First-principles data

ZrSn2S3Se3 (P3m1), -1% biaxial strain in the (0001) plane
functional: r2SCAN+D3(BJ)
average volume per atom: 24 A^3/atom

TaLaBa2O6 (C2/m), P = 10 GPa
functional: DFT (PBEsol)
average volume per atom: 15 A^3/atom

LiTaIrGa (F-43m)
functional: PBEsol+SOC
theoretical minimum direct band gap: 1.265 eV

ordered Mg0.2Zn0.8Se0.2Te0.8 (Imm2)
functional: DFT (PBEsol)
harmonic average of the effective mass of holes over crystal directions: 0.239 mₑ
Voigt–Reuss–Hill shear modulus: 20.51 GPa
Hill Young's modulus E_H: 54.02 GPa
isotropic Poisson ratio (VRH): 0.317
polycrystalline longitudinal sound velocity: 3.822 km/s

A15 Nb3Si (Pm-3n), +1% biaxial strain in the (001) plane
functional: mBEEF
average volume per atom: 16 A^3/atom
measured: unstrained Nb3Si (Pm-3m): volume = 18.79 Å³/atom (diffraction)

Ti2PtPdCu2Al2 (P-4m2)
functional: SevenNet-0 (machine-learned potential)
remark: doubtful: it relaxed to a cell whose proportions differ from the given one's by over 8%
minimum optical phonon frequency ω_min at the Γ point (imaginary modes negative): 31.27 cm-1

LaFBr2 (P63/mmc), +1.5% uniaxial strain along [11-20], other dimensions held
functional: HSE06+D3
avg. NN distance r_NN: 2.767 angstrom
minimum first-shell distance around F: 2.427 angstrom
longest F bond length in the first coordination shell: 2.456 angstrom

SrPd2SiSb (I4mm)
functional: hybrid DFT (HSE06)
B_0: 87 GPa

D022 AlNi3
functional: DFT (PBEsol)
remark: without LO-TO splitting
highest Γ-point phonon frequency: 347 cm-1

Na2GeBr2Cl2 (Cmmm), +1% uniaxial strain along [010]
functional: DFT (r2SCAN)
remark: without LO-TO splitting
highest Γ-point phonon frequency: 210 cm-1

WCdN2 (P63mc), lattice fixed to that of ZnWN2
functional: DFT (r2SCAN)
avg. NN distance r_NN: 1.995 angstrom
mean first-shell distance at the Cd site: 1.936 angstrom

Ru4CN2O (P2/m)
functional: hybrid DFT (HSE06)
theoretical bandgap: 0.0 eV

W5Ta4 (P-3m1)
functional: DFT (r2SCAN)
E_f: -0.1 eV atom⁻¹

Ru3Ti (Pm-3m), lattice fixed to that of TiCo3
functional: PET-OMat-S (machine-learned potential)
minimum optical phonon frequency ω_min at the Γ point (imaginary modes negative): 222.1 cm-1

ordered Mg0.5Hg0.5O (R-3m), P = 16 GPa
functional: hybrid DFT (HSE06)
a-axis lattice constant: 3.040 angstrom
unit cell dimension c: 17.81 angstrom
ρ_calc: 8.979 g/cm^3
minimum first-shell distance around Mg: 2.029 angstrom
longest Mg bond length in the first coordination shell: 2.029 angstrom
volume change: -11.97 %

ordered ZrTa0.5Nb0.5Ge (Immm), biaxially strained by -1.5% in the (001) plane
functional: DFT (r2SCAN)
average DOS within approximately ±0.2 eV of the Fermi level: 0.434 states/eV per atom
strain energy: 8.860 meV atom⁻¹
mean in-plane stress (negative in compression): -5.322 GPa

AlIn2NAs2 (I-4m2)
functional: PET-OMAD-S (machine-learned potential)
E_f: -0.1 eV atom⁻¹

TiAg5 (P-62m)
functional: r2SCAN+SOC
E_f: 0.1 eV atom⁻¹

Ag2HgGeTe4 (I-4)
functional: DFT-LDA
minimum optical phonon frequency ω_min at the Γ point (imaginary modes negative): 18.00 cm-1

AlIn2P2Sb (P3m1)
functional: hybrid DFT (HSE06)
E_f: -0.3 eV atom⁻¹

K2CdSiS4 (I-42m)
functional: DFT (r2SCAN)
harmonic average of the effective mass of holes over crystal directions: 1.600 mₑ

BaSrAl4S4Se4 (C222), at 2 GPa
functional: DFT (PBEsol)
remark: without LO-TO splitting
highest Γ-point phonon frequency: 484 cm-1

WPdNi (Cmcm)
functional: r2SCAN-L
theoretical bandgap: 0.0 eV

GeSi5 (P3m1), at 1.5 GPa
functional: DFT (r2SCAN)
remark: doubtful: two programs disagree under PBEsol
phonon thermal conductivity along the c-axis at 300 K: 56.37 W/m·K